crystal & symmetry & system & method & result & lab value \\
\hline
Sr2SnSe3 & #164 & - & DFT (PBEsol) & lowest optical phonon at the zone centre (negative if imaginary) 50.12 cm⁻¹ & - \\
Mg2AlNbO6 & #146 & - & DFT (PBEsol) & lowest optical phonon at the zone centre (negative if imaginary) 208.0 cm⁻¹ & - \\
Rb2KAu3Bi2 & R-3m & at 1 GPa & DFT (PBEsol) & lowest optical phonon at the zone centre (negative if imaginary) 27.30 cm⁻¹ & - \\
InGa2BAs4 & #160 & (0001) in-plane biaxial strain of -1.6% & PET-MAD-S 1.6 (machine-learned potential) & lowest optical phonon at the zone centre (negative if imaginary) 43.07 cm⁻¹ & - \\
Mg2LaTaSe6 & #148 & - & PET-OMat-S (machine-learned potential) & lowest optical phonon at the zone centre (negative if imaginary) -50.36 cm⁻¹ & - \\
Cu2InAuSn2 & #115 & - & DFT (PBEsol) & lowest optical phonon at the zone centre (negative if imaginary) 54.70 cm⁻¹ & - \\
Cd2Zn2SSe3 & P3m1 & - & r2SCAN+D3(BJ) & lowest optical phonon at the zone centre (negative if imaginary) 27.47 cm⁻¹; mean electronic relative permittivity 6.125; long-wavelength refractive index (mean over directions) 2.475 & - \\
CaNiSn & #129 & cell parameters taken from CaNiGe & HSE06 hybrid DFT & lowest optical phonon at the zone centre (negative if imaginary) 49.35 cm⁻¹ & - \\
HfTiN2S & #107 & (001) in-plane biaxial strain of -0.5% & r2SCAN meta-GGA & lowest optical phonon at the zone centre (negative if imaginary) 58.72 cm⁻¹ & - \\
PbCdSSe & #160 & - & PET-MAD-S 1.6 (machine-learned potential) & lowest optical phonon at the zone centre (negative if imaginary) 57.28 cm⁻¹; mean lattice thermal conductivity at 300 K 1.017 W/(m K); lattice thermal conductivity across the c axis at 300 K 1.000 W/(m K); lattice thermal conductivity along the c axis at 300 K 1.050 W/(m K); mean lattice thermal conductivity at 300 K with a single isotope of each element 1.018 W/(m K) & - \\
Y3ZnGa3Ge2 & #189 & - & DFT (PBEsol) & lowest optical phonon at the zone centre (negative if imaginary) 78.64 cm⁻¹; resistivity from phonons at 300 K (in the basal plane) 51.73 μΩ cm; resistivity from phonons at 300 K (along c) 51.67 μΩ cm; electron-phonon coupling constant λ 0.405; electrons' mean free path at 300 K 5.679 nm & - \\
211 MAX phase Zr2AlC & - & - & DFT (PBEsol) & lowest optical phonon at the zone centre (negative if imaginary) 68.03 cm⁻¹ & - \\
Y2S2Se & Immm & +2.25% shear strain between [010] and [100] & PET-OMAD-S (machine-learned potential) & lowest optical phonon at the zone centre (negative if imaginary) 56.24 cm⁻¹ & - \\
orthorhombic BaTiO3 & - & - & DFT (PBEsol) & lowest optical phonon at the zone centre (negative if imaginary) -73.06 cm⁻¹; mean electronic relative permittivity 6.054; long-wavelength refractive index (mean over directions) 2.461 & refractive index 2.395 (orthorhombic, at 589 nm, least principal value); BaTiO3 (tetragonal perovskite, P4mm): electronic permittivity 5.3 (single crystal, ellipsometry) \\
Pb2SnSSe2 & Imm2 & - & r2SCAN meta-GGA & lowest optical phonon at the zone centre (negative if imaginary) -44.65 cm⁻¹ & - \\
ScF3 & #221 & - & r2SCAN+D3(BJ) & lowest optical phonon at the zone centre (negative if imaginary) 131.6 cm⁻¹; mean electronic relative permittivity 2.123; long-wavelength refractive index (mean over directions) 1.457; birefringence (extraordinary less ordinary index) 0.000 & refractive index 1.401 (at 589 nm) \\
CdZn2SSe2 & Cm & - & r2SCAN meta-GGA & lowest optical phonon at the zone centre (negative if imaginary) 53.02 cm⁻¹; mean electronic relative permittivity 6.161; long-wavelength refractive index (mean over directions) 2.482 & - \\
Cu5Ga & #65 & - & r2SCAN meta-GGA & lowest optical phonon at the zone centre (negative if imaginary) 140.0 cm⁻¹ & - \\
Sc2GeSe & R-3m & - & DFT-LDA & lowest optical phonon at the zone centre (negative if imaginary) 163.0 cm⁻¹ & - \\
Mn2OsSi & #47 & (100) in-plane biaxial strain of +2.4%, no out-of-plane cell relaxation & MACE-MPA-0 (machine-learned potential) & lowest optical phonon at the zone centre (negative if imaginary) 56.12 cm⁻¹ & - \\
TiNbWAl & #99 & under an applied pressure of 5 GPa & PET-MAD-S 1.6 (machine-learned potential) & lowest optical phonon at the zone centre (negative if imaginary) 153.6 cm⁻¹ & - \\
PbCdSn2Se4 & #47 & sheared by +2.25% between the [100] and [010] axes & N12 & lowest optical phonon at the zone centre (negative if imaginary) -56.65 cm⁻¹ & - \\
ScZnGaGe & #47 & - & MACE-MPA-0 (machine-learned potential) & lowest optical phonon at the zone centre (negative if imaginary) 101.4 cm⁻¹ & - \\
alpha-TeO2 & #92 & - & r2SCAN+D3(BJ) & lowest optical phonon at the zone centre (negative if imaginary) 57.98 cm⁻¹; mean electronic relative permittivity 5.122; long-wavelength refractive index (mean over directions) 2.263; birefringence (extraordinary less ordinary index) 0.147 & electronic permittivity 5.38 (alpha, tetragonal paratellurite, single crystal, along c, 300 K, FT-IR reflectance), refractive index 2.26 (at 633 nm), size of the birefringence 0.16 (paratellurite, single crystal, at 589 nm) \\
Ti2ZnSn & #139 & - & HSE06 hybrid DFT & lowest optical phonon at the zone centre (negative if imaginary) 155.8 cm⁻¹ & - \\
CaLa2Te3 & #164 & sheared by +5.4% between the [0001] and [1-100] axes & HSE06 hybrid DFT & lowest optical phonon at the zone centre (negative if imaginary) 66.54 cm⁻¹ & - \\
FeAuF6 & #148 & - & HSE06 hybrid DFT & lowest optical phonon at the zone centre (negative if imaginary) 86.36 cm⁻¹ & - \\
TaPt & #123 & - & DFT-LDA & lowest optical phonon at the zone centre (negative if imaginary) 120.9 cm⁻¹ & - \\
AgCuGa2O4 & #187 & (0001) in-plane biaxial strain of -1.2% & r2SCAN meta-GGA & lowest optical phonon at the zone centre (negative if imaginary) 44.28 cm⁻¹ & - \\
Mo2N & R-3m & at 8 GPa & r2SCAN meta-GGA & lowest optical phonon at the zone centre (negative if imaginary) 135.8 cm⁻¹ & - \\
AgCuSc2Se4 & #82 & under an applied pressure of 4 GPa & DFT (PBEsol) & lowest optical phonon at the zone centre (negative if imaginary) -31.42 cm⁻¹ & - \\
SrPbCu2Sb2 & P-3m1 & - & PET-OMat-S (machine-learned potential) & lowest optical phonon at the zone centre (negative if imaginary) 38.08 cm⁻¹ & - \\